Crystal  Space group  Case  Functional  Result  measured
Cs2LiAlCl6  Fm-3m  gap: HSE06, wavelength: 589, thickness: 500  r2SCAN+rVV10 with independent particles and HSE06's gap, at 589 nm  n at 589 nm (for ħω < direct E_g) 1.77; refractive-index anisotropy Δn at 589 nm (when below the direct energy gap) 0.000  -
CdSb2O6  P-31m  -  HSE06  volume per atom 13 Å^3/atom  -
BeRh2O4  Fd-3m  -  r2SCAN  computed lowest direct bandgap 1.50 eV  -
Y2WO6  P2_12_12_1  -  r2SCAN  volume per atom 13 Å^3/atom  volume 13.01 Å³/atom (diffraction)